DFT results

AsGa₂In₄Sb₅ (P3m1) by PET-OMAD-S (machine-learned potential) => elastic constant C44 18.71 GPa
ordered ZnSe₀.₅Te₀.₅ (P3m1) by Stillinger-Weber (force field) => elastic constant C44 28.31 GPa, Poisson's ratio (Hill average) 0.316, longitudinal speed of sound in a polycrystal 4.722 km/s, transverse speed of sound in a polycrystal 2.448 km/s, elastic Debye temperature 276.7 K
wurtzite indium(III) phosphide by PET-OMAD-S+D3(BJ) (machine-learned potential) => elastic constant C44 26.39 GPa, Poisson's ratio (Hill average) 0.311, Vickers hardness (empirical estimate) 4.563 GPa, longitudinal speed of sound in a polycrystal 4.736 km/s, transverse speed of sound in a polycrystal 2.482 km/s, elastic Debye temperature 283.9 K [measured: InP (F-43m): longitudinal speed of sound 4.99 km/s, transverse speed of sound 3.1 km/s; InP (sphalerite, F-43m): Knoop hardness 535 kgf/mm² (H15 load); InP (zincblende, F-43m): Poisson's ratio 0.369 (single crystal, 300 K, stress and transverse strain within {111} plane, from measured elastic constants, ultrasonic wave velocities), Debye temperature 321 K (300 K)]
CuS (F-43m) by PBE => elastic constant C44 25.57 GPa, Poisson's ratio (Hill average) 0.404, longitudinal speed of sound in a polycrystal 4.877 km/s, transverse speed of sound in a polycrystal 1.961 km/s, elastic Debye temperature 252.7 K
Cd4S3Te (P3m1) by PBEsol => elastic constant C44 12.45 GPa, Poisson's ratio (Hill average) 0.374, longitudinal speed of sound in a polycrystal 3.783 km/s, transverse speed of sound in a polycrystal 1.699 km/s, elastic Debye temperature 190.3 K
C₄PtSnTa₄ (P3m1) by MACE-MPA-0 (machine-learned potential) => elastic constant C44 9.05 GPa, Poisson's ratio (Hill average) 0.457, longitudinal speed of sound in a polycrystal 3.467 km/s, transverse speed of sound in a polycrystal 0.976 km/s, elastic Debye temperature 132.3 K
AgInO (P4/mmm) by MACE-MPA-0 (machine-learned potential) => elastic constant C44 1.28 GPa
wurtzite InN (P63mc), at 3 GPa by r2SCAN => elastic constant C44 49.94 GPa [measured: InN (P63mc): C44 55 GPa (film, grazing-incidence inelastic x-ray scattering)]
dicobalt phosphide (Fm3̄m) by PBEsol => elastic constant C44 96.52 GPa, Poisson's ratio (Hill average) 0.291, longitudinal speed of sound in a polycrystal 7.391 km/s, transverse speed of sound in a polycrystal 4.011 km/s, elastic Debye temperature 598.6 K
BiGaIn₂O₆ (R3) by MACE-MPA-0 (machine-learned potential) => elastic constant C44 50.27 GPa, Poisson's ratio (Hill average) 0.341, longitudinal speed of sound in a polycrystal 5.275 km/s, transverse speed of sound in a polycrystal 2.591 km/s, elastic Debye temperature 365.7 K
NaCl-type scandium monoselenide by LDA => elastic constant C44 27.23 GPa, Poisson's ratio (Hill average) 0.286, longitudinal speed of sound in a polycrystal 5.535 km/s, transverse speed of sound in a polycrystal 3.030 km/s, elastic Debye temperature 376.5 K
ordered Sn₀.₅Ge₀.₅Se (P4/mmm) by LDA (remark: doubtful) => elastic constant C44 21.80 GPa, Poisson's ratio (Hill average) 0.251, longitudinal speed of sound in a polycrystal 4.370 km/s, transverse speed of sound in a polycrystal 2.518 km/s, elastic Debye temperature 290.4 K
SeTe₂Zn₃ (P6₃mc) by SevenNet-l3i5 (machine-learned potential) => elastic constant C44 17.41 GPa
Pt (Fm-3m) by PBEsol => elastic constant C44 78.54 GPa [measured: C44 76.5 GPa (single crystal, 300 K)]
Cd₃Hg₃SeTe₅ (P3m1) by PET-OMat-S (machine-learned potential) => elastic constant C44 11.27 GPa, Poisson's ratio (Hill average) 0.330, longitudinal speed of sound in a polycrystal 2.826 km/s, transverse speed of sound in a polycrystal 1.423 km/s, elastic Debye temperature 144.5 K
fcc iridium by PBE => elastic constant C44 260.0 GPa, Poisson's ratio (Hill average) 0.235, longitudinal speed of sound in a polycrystal 5.420 km/s, transverse speed of sound in a polycrystal 3.189 km/s, elastic Debye temperature 431.9 K [measured: C44 256 GPa (fcc, 298 K), Poisson's ratio 0.26 (fcc, 293 K), longitudinal speed of sound 5380 m/s, or 5.38 km/s (fcc, 293 K), transverse speed of sound 3.29 km/s (polycrystal), Debye temperature 420 K (calorimetric, limit T to 0 K)]